Simulation summary

VBO3 (space group R-3c), on the lattice of AlBO3 | DFT-PBEsol | magnetic moment per atom 0.40 μB per atom [measured: unstrained VBO3 (R-3c): net moment = 0.362 μB/atom (from static magnetisation)]
MnFeCo6 (space group P4/mmm), -1.6% biaxial strain in the (110) plane | DFT-PBE (remark: doubtful) | magnetic moment per atom 0.88 μB per atom